Task: estimate the r²SCAN result for Bi2SiO5 (space group Cmc21).
Answer: atomic volume 14 Å³/atom

Task: estimate the BEEF-vdW result for the (010) surface of SrPdNiGa5 (space group Imm2) (10.7 Å film).
Answer: near-Fermi-level density of states (DOS, window half-width ≈ 0.2 eV) 0.504 states/eV per atom

Task: estimate the BLYP result for zircon-type LuVO4.
Answer: calculated largest E_g near the Fermi energy 3.034 eV and calculated ε(lowest unoccupied) − ε(highest occupied) 3.034 eV
Experiment gives it a band gap of 3.76 eV (optical absorption).

Q: What does RS-DDH give for βII-Li2MnSiO4?
A: The calculated largest E_g near the Fermi energy is 5.625 eV, the calculated ε(lowest unoccupied) − ε(highest occupied) is 5.625 eV and the largest on-site spin moment is 4.293 μ_B.

Q: What does PBEsol give for SnGe3SeTe3 (space group Cm)?
A: The calculated ε(lowest unoccupied) − ε(highest occupied) is 0.140 eV.

Task: estimate the PBEsol result for VO2(R).
Answer: near-Fermi-level density of states (DOS, window half-width ≈ 0.2 eV) 0.502 states/eV per atom, spin polarisation in the vicinity of the Fermi level 82.05 % and largest on-site spin moment 0.860 μ_B

Task: estimate the HSE06 result for P_N (site 2 of 2) in MgCN2 (space group #62) (substituted fraction x = 1/16).
Answer: substitution energy 3.4 eV

Task: estimate the r²SCAN result for Co4PtNi15 (space group P4/mmm).
Answer: bulk modulus 218 GPa

Q: What does SevenNet-l3i5 (machine-learned potential) give for a neutral Ru vacancy in HfRu3C (space group Pm-3m) (40-atom cell, from the pure elements)?
A: The formation enthalpy is 1.3 eV.

Task: estimate the r2SCAN+rVV10 result for N_i⁰ in VCr2AlB4 (space group #47) (32-atom supercell, elemental reference states).
Answer: formation enthalpy 0.2 eV

Q: What does HSE06 give for Pd8Al7Ir (space group P1) (close pair)?
A: The near-Fermi-level density of states (DOS, window half-width ≈ 0.4 eV) is 0.280 states/eV per atom.

Task: estimate the r2SCAN+SOC result for Hf3Se4 (space group #12) (remark: doubtful: it includes the strain energy of another functional's geometry).
Answer: ΔH_f -1.3 eV/atom

Task: estimate the r2SCAN-L result for Mg_Nb in A15 Nb3Te (substituted fraction x = 1/24).
Answer: near-Fermi-level density of states (DOS, window half-width ≈ 0.4 eV) 0.574 states/eV per atom

Task: estimate the SevenNet-l3i5 (machine-learned potential) result for KCuFCl2(100) surface (space group #140) (13.9 Å thick layer).
Answer: E_surf 0.1 J/m²

Q: What does r2SCAN+SOC give for Sc10SbAs7Se2 (space group #6) (remark: doubtful: it includes the strain energy of another functional's geometry)?
A: The energy relative to the composition-weighted average of Sc5Sb4Se and Sc5As4Se in their I4/m forms is 13.89 meV atom⁻¹.

Q: What does vdW-DF-cx give for Zn_Ag (next to 4 Ag and 8 Au) in Au2Ag3 (space group #139) (substituted fraction x = 1/15) (remark: doubtful: it includes the strain energy of another functional's geometry)?
A: The substitution energy is -0.4 eV.

Task: estimate the PBEsol result for Pd6Sn2Si(10-10) surface (space group #189) (12.0 Å thick layer).
Answer: WF 4.7 eV

Task: estimate the PBEsol result for Zn_Hg in HgGeSe (space group #156) (substituted fraction x = 1/9).
Answer: length of lattice vector a 3.890 angstrom, unit cell dimension c 5.272 angstrom, ⟨d_NN⟩ (dopant site, 6-fold coordination) 2.638 angstrom and change in cell volume per atom -0.686 %

Q: What does r²SCAN give for Zn substituting for Ni in L12 PtNi3 (space group Pm-3m) (1 in 24)?
A: The near-Fermi-level density of states (DOS, window half-width ≈ 0.4 eV) is 1.093 states/eV per atom, the spin polarisation in the vicinity of the Fermi level is -70.51 %, the total magnetic moment per cell is 21.44 μ_B and the largest on-site spin moment is 0.931 μ_B.

Q: What does v2-sregTM give for B_O (4-fold site) in Pb3O4 (space group #55) (substituted fraction x = 1/16)?
A: The total magnetic moment per cell is 0.999 μ_B and the largest on-site spin moment is 0.241 μ_B.

Task: estimate the HSE06 result for Se_O (site 1 of 2) in MgY2HfO6 (space group #146) (substituted fraction x = 1/24).
Answer: length of lattice vector a 5.591 angstrom, unit cell dimension c 14.69 angstrom, ⟨d_NN⟩ (dopant site, 4-fold coordination) 2.589 angstrom and change in cell volume per atom 4.430 %

Q: What does optB88-vdW give for CaPd4Ge2 (space group #136)?
A: The near-Fermi-level density of states (DOS, window half-width ≈ 0.4 eV) is 0.455 states/eV per atom.

Q: What does HSE06 give for a neutral Se-on-S antisite (site 5 of 6) in HgZn3S3Se (space group R3m) (48-atom cell, from the pure elements)?
A: The formation enthalpy is 0.2 eV.

Q: What does rSCAN give for Pb3Hf2TiO9 (space group #156)?
A: The calculated largest E_g near the Fermi energy is 3.115 eV and the calculated ε(lowest unoccupied) − ε(highest occupied) is 3.115 eV.

Task: estimate the r2SCAN+rVV10 result for Ca2Ni2GaC(100) surface (space group #71) (4.0 Å thick layer).
Answer: E_surf 1.5 J/m²

Q: What does DD-r2SCANH give for Mn_Cr (site 1 of 2) in CaCr2HfO6 (space group #146) (substituted fraction x = 1/8) (remark: doubtful)?
A: The calculated largest E_g near the Fermi energy is 2.403 eV.

Q: What does r2SCAN+SOC give for Va_Cd⁰ (site 3 of 7) in Cd7HgSe8 (space group #156) (48-atom supercell, elemental reference states) (remark: doubtful: it includes the strain energy of another functional's geometry)?
A: The formation enthalpy is 3.6 eV.

Task: estimate the HSE06+D3 result for In4Ga2Te3Se3 (space group #8).
Answer: length of lattice vector a 20.93 angstrom, unit-cell edge length b 4.082 angstrom, unit cell dimension c 9.829 angstrom, density 5.403 g cm⁻³, mean distance to the closest neighbouring atom 2.630 angstrom and conventional unit-cell parameter β 116.9 deg

Q: What does HSE06 give for Mg2Ge2SbAs2P (space group #5)?
A: The atomic volume is 25 Å³/atom.

Task: estimate the HSE06 result for Cl_Te (site 2 of 3) in a sheet of Ta2Te3 (substituted fraction x = 1/18).
Answer: substitution energy -0.9 eV

Q: What does EAM (force field) give for Ti3Co2Al (space group P4/mmm)?
A: The single-crystal elastic constant C44 is 60.78 GPa, the VRH Poisson's ratio is 0.344, the aggregate compressional wave velocity V_P is 5.531 km s⁻¹, the isotropic aggregate V_S is 2.696 km s⁻¹ and the Θ_D (elastic) is 363.8 K.

Task: estimate the PBEsol result for Ru2Co2CuAl5 (space group #123).
Answer: near-Fermi-level density of states (DOS, window half-width ≈ 0.4 eV) 0.466 states/eV per atom